First-principles data

Sn3HfS3Se5 (P3m1), -2% biaxial strain in the (0001) plane; r²SCANh; strong optical absorption onset E_onset at 10 μm⁻¹: 2.597 eV; power reflection coefficient at 589 nm: 28.30 %; n(589 nm): 3.272; extinction coefficient κ (λ = 589 nm): 0.058; n(193 nm): 2.598; extinction coefficient κ (λ = 193 nm): 2.318
CaNbVO6 (P-1), 67% unlike-species pairs, P-1 ordering; Hartree-Fock; strong optical absorption onset E_onset at 10 μm⁻¹: 12.94 eV; power reflection coefficient at 589 nm: 6.203 %; n(589 nm): 1.663; extinction coefficient κ (λ = 589 nm): 0.000; n(193 nm): 1.734; extinction coefficient κ (λ = 193 nm): 0.000
gahnite (zinc aluminate); PBEsol; strong optical absorption onset E_onset at 10 μm⁻¹: 5.079 eV; power reflection coefficient at 589 nm: 9.469 %; n(589 nm): 1.889; extinction coefficient κ (λ = 589 nm): 0.000; n(193 nm): 2.105; extinction coefficient κ (λ = 193 nm): 0.267; vs lab value: refractive index = 1.8 (gahnite, at 589 nm, approximate value)
CdTiO3 (cadmium titanate) (Pnma), +0.8% strain applied along the [001] axis; GW (G₀W₀@PBE); strong optical absorption onset E_onset at 10 μm⁻¹: 3.955 eV; power reflection coefficient at 589 nm: 17.79 %; n(589 nm): 2.459; extinction coefficient κ (λ = 589 nm): 0.000; n(193 nm): 1.897; extinction coefficient κ (λ = 193 nm): 1.117
BaVSbO6 (P312); r2SCAN; strong optical absorption onset E_onset at 10 μm⁻¹: 2.777 eV; power reflection coefficient at 589 nm: 17.80 %; n(589 nm): 2.460; extinction coefficient κ (λ = 589 nm): 0.007; n(193 nm): 1.722; extinction coefficient κ (λ = 193 nm): 1.073
HfRuFeGe (F-43m); SCAN+rVV10; strong optical absorption onset E_onset at 10 μm⁻¹: 1.374 eV; power reflection coefficient at 589 nm: 52.52 %; n(589 nm): 5.602; extinction coefficient κ (λ = 589 nm): 1.900; n(193 nm): 1.969; extinction coefficient κ (λ = 193 nm): 3.019
BaPb2Te3 (P-3m1), +1% (0001) biaxial strain; PBEsol; strong optical absorption onset E_onset at 10 μm⁻¹: 1.741 eV; power reflection coefficient at 589 nm: 52.42 %; n(589 nm): 5.730; extinction coefficient κ (λ = 589 nm): 1.697; n(193 nm): 1.289; extinction coefficient κ (λ = 193 nm): 1.256
defect chalcopyrite manganese gallium selenide, +1% strain along [001], no Poisson relaxation; HSE06; strong optical absorption onset E_onset at 10 μm⁻¹: 3.587 eV; power reflection coefficient at 589 nm: 19.49 %; n(589 nm): 2.581; extinction coefficient κ (λ = 589 nm): 0.000; n(193 nm): 2.433; extinction coefficient κ (λ = 193 nm): 1.737
Sb2TeO6 (Ccce); Hartree-Fock; strong optical absorption onset E_onset at 10 μm⁻¹: 9.830 eV; power reflection coefficient at 589 nm: 8.840 %; n(589 nm): 1.846; extinction coefficient κ (λ = 589 nm): 0.000; n(193 nm): 1.995; extinction coefficient κ (λ = 193 nm): 0.000
PbBi2HfO6 (R3); r2SCAN; strong optical absorption onset E_onset at 10 μm⁻¹: 3.086 eV; power reflection coefficient at 589 nm: 20.27 %; n(589 nm): 2.638; extinction coefficient κ (λ = 589 nm): 0.000; n(193 nm): 2.127; extinction coefficient κ (λ = 193 nm): 1.849
LaLu2TaO7 (Cmcm); r2SCAN; strong optical absorption onset E_onset at 10 μm⁻¹: 4.755 eV; power reflection coefficient at 589 nm: 13.56 %; n(589 nm): 2.166; extinction coefficient κ (λ = 589 nm): 0.000; n(193 nm): 2.464
CuNbO3 (P21/c), +1% (001) biaxial strain; evGW@r²SCAN; strong optical absorption onset E_onset at 10 μm⁻¹: 2.032 eV; power reflection coefficient at 589 nm: 30.78 %; n(589 nm): 3.403; extinction coefficient κ (λ = 589 nm): 0.528; n(193 nm): 2.483; extinction coefficient κ (λ = 193 nm): 1.330
Ti2SiGeO8 (I-4m2); TPSS; strong optical absorption onset E_onset at 10 μm⁻¹: 3.084 eV; power reflection coefficient at 589 nm: 20.73 %; n(589 nm): 2.672; extinction coefficient κ (λ = 589 nm): 0.000; n(193 nm): 1.663; extinction coefficient κ (λ = 193 nm): 1.438
orthorhombic calcium zirconate (Pnma), -0.8% strain applied along the [010] axis; PBEsol; strong optical absorption onset E_onset at 10 μm⁻¹: 4.400 eV; power reflection coefficient at 589 nm: 15.04 %; n(589 nm): 2.267; extinction coefficient κ (λ = 589 nm): 0.000; n(193 nm): 2.145; extinction coefficient κ (λ = 193 nm): 1.549; vs lab value: unstrained CaZrO3 (orthorhombic perovskite, Pnma): refractive index = 2.06 (at 589 nm, greatest principal value)
BaHfAs2O8 (P-3m1), in the BaHfP2O8 lattice; HSE06; strong optical absorption onset E_onset at 10 μm⁻¹: 7.363 eV; power reflection coefficient at 589 nm: 7.272 %; n(589 nm): 1.738; extinction coefficient κ (λ = 589 nm): 0.000; n(193 nm): 2.055; extinction coefficient κ (λ = 193 nm): 0.005
Pb3CdSe4 (Amm2), at a pressure of 4 GPa; HSE06; strong optical absorption onset E_onset at 10 μm⁻¹: 1.845 eV; power reflection coefficient at 589 nm: 49.37 %; n(193 nm): 1.202; extinction coefficient κ (λ = 193 nm): 2.032
alpha-quartz silica (P3221), [11-20], [0001] shear strain component = +1.2%; r2SCAN; strong optical absorption onset E_onset at 10 μm⁻¹: 8.416 eV; power reflection coefficient at 589 nm: 4.536 %; n(589 nm): 1.541; extinction coefficient κ (λ = 589 nm): 0.000; n(193 nm): 1.669; extinction coefficient κ (λ = 193 nm): 0.000; vs lab value: unstrained SiO2 (quartz, P3121): refractive index = 1.553 (at 589.3 nm, 293 K)
Sb2STe2 (P2/m), +1% strain applied along the [010] axis; HSE06+D3; strong optical absorption onset E_onset at 10 μm⁻¹: 1.183 eV; power reflection coefficient at 589 nm: 56.75 %; n(589 nm): 5.253; extinction coefficient κ (λ = 589 nm): 3.079; n(193 nm): 1.119; extinction coefficient κ (λ = 193 nm): 1.774
Sr2AlTaO6 (strontium aluminum tantalate) (P4/mmm), 67% unlike-species pairs, P4/mmm ordering; DD-RSH-CAM; strong optical absorption onset E_onset at 10 μm⁻¹: 6.138 eV; power reflection coefficient at 589 nm: 10.22 %; n(589 nm): 1.940; extinction coefficient κ (λ = 589 nm): 0.000; n(193 nm): 2.502; extinction coefficient κ (λ = 193 nm): 0.329
PbMg2Cl6 (P-31m); LAK; strong optical absorption onset E_onset at 10 μm⁻¹: 5.009 eV; power reflection coefficient at 589 nm: 9.323 %; n(589 nm): 1.879; extinction coefficient κ (λ = 589 nm): 0.000; n(193 nm): 1.831; extinction coefficient κ (λ = 193 nm): 1.363
Sr2ZrPbO6 (P21/c); HSE06; strong optical absorption onset E_onset at 10 μm⁻¹: 4.451 eV; power reflection coefficient at 589 nm: 12.34 %; n(589 nm): 2.083; extinction coefficient κ (λ = 589 nm): 0.000; n(193 nm): 2.282; extinction coefficient κ (λ = 193 nm): 0.153
PbGe3Te4 (Pm); HSE06 (remark: doubtful: the cells may differ in a second way, such as a distortion that only some of them made, so their differences needn't come from the stated change); strong optical absorption onset E_onset at 10 μm⁻¹: 1.353 eV; power reflection coefficient at 589 nm: 53.93 %; n(589 nm): 5.127; extinction coefficient κ (λ = 589 nm): 2.641; n(193 nm): 1.169; extinction coefficient κ (λ = 193 nm): 2.207
CdSnP2 (cadmium tin phosphide) (P-4m2); rSCAN; strong optical absorption onset E_onset at 10 μm⁻¹: 1.527 eV; power reflection coefficient at 589 nm: 31.31 %; n(589 nm): 3.333; extinction coefficient κ (λ = 589 nm): 0.796; n(193 nm): 1.464; extinction coefficient κ (λ = 193 nm): 2.459; vs lab value: CdSnP2 (chalcopyrite, I-42d): refractive index = 3.1 (at 1600 nm)
β-PbO (Pbcm); HSE06; strong optical absorption onset E_onset at 10 μm⁻¹: 3.501 eV; power reflection coefficient at 589 nm: 18.34 %; n(589 nm): 2.498; extinction coefficient κ (λ = 589 nm): 0.000; n(193 nm): 1.913; extinction coefficient κ (λ = 193 nm): 1.475; vs lab value: refractive index = 2.61 (mineral optics)
6H-SiC (P63mc), +2.25% shear strain between [1-100] and [11-20]; HLE17; strong optical absorption onset E_onset at 10 μm⁻¹: 5.369 eV; power reflection coefficient at 589 nm: 19.12 %; n(589 nm): 2.554; extinction coefficient κ (λ = 589 nm): 0.000; n(193 nm): 3.961; extinction coefficient κ (λ = 193 nm): 0.893; vs lab value: unstrained SiC (6H, P63mc): refractive index = 2.7
SrCaZr2O6 (P4/mmm); HSE06; strong optical absorption onset E_onset at 10 μm⁻¹: 5.838 eV; power reflection coefficient at 589 nm: 11.07 %; n(589 nm): 1.997; extinction coefficient κ (λ = 589 nm): 0.000; n(193 nm): 2.766; extinction coefficient κ (λ = 193 nm): 0.451
Ga4PAsSb2 (Amm2), at a pressure of 0.5 GPa; r2SCAN; strong optical absorption onset E_onset at 10 μm⁻¹: 1.789 eV; power reflection coefficient at 589 nm: 38.67 %; n(589 nm): 4.116; extinction coefficient κ (λ = 589 nm): 0.821; n(193 nm): 1.135; extinction coefficient κ (λ = 193 nm): 2.547
chalcopyrite cadmium germanium phosphide, +1.6% (110) biaxial strain; LDA; strong optical absorption onset E_onset at 10 μm⁻¹: 1.618 eV; power reflection coefficient at 589 nm: 43.86 %; n(589 nm): 4.079; extinction coefficient κ (λ = 589 nm): 1.807; n(193 nm): 1.259; extinction coefficient κ (λ = 193 nm): 2.477; vs lab value: unstrained CdGeP2 (chalcopyrite, I-42d): refractive index = 3.15 (at 10600 nm)
ordered Al0.75Ga0.25O (C2); r2SCAN; strong optical absorption onset E_onset at 10 μm⁻¹: 2.961 eV; power reflection coefficient at 589 nm: 13.68 %; n(589 nm): 2.174; extinction coefficient κ (λ = 589 nm): 0.000; n(193 nm): 1.933; extinction coefficient κ (λ = 193 nm): 0.672
PbSnMgTe3 (C2/m), 57% unlike-species pairs, C2 ordering; r2SCAN (remark: doubtful: a label or description may not fit the structure that was computed); strong optical absorption onset E_onset at 10 μm⁻¹: 1.322 eV; power reflection coefficient at 589 nm: 51.71 %; n(589 nm): 4.985; extinction coefficient κ (λ = 589 nm): 2.340; n(193 nm): 1.460; extinction coefficient κ (λ = 193 nm): 1.936
Cd3S2Se (P63mc), at a pressure of 2 GPa; B3PW91; strong optical absorption onset E_onset at 10 μm⁻¹: 3.719 eV; power reflection coefficient at 589 nm: 17.64 %; n(589 nm): 2.448; extinction coefficient κ (λ = 589 nm): 0.004; n(193 nm): 2.397; extinction coefficient κ (λ = 193 nm): 1.304
AgCuS (silver copper sulfide) (Ima2); rev-vdW-DF2; strong optical absorption onset E_onset at 10 μm⁻¹: 1.653 eV; power reflection coefficient at 589 nm: 38.06 %; n(589 nm): 3.777; extinction coefficient κ (λ = 589 nm): 1.254; n(193 nm): 1.823; extinction coefficient κ (λ = 193 nm): 1.724